Benchmark for SrErCuS3 (Cmcm)

Volume: calculated: DFT (r2SCAN) 21.4 Å³/atom | lab: 21.42 Å³/atom (298 K, diffraction)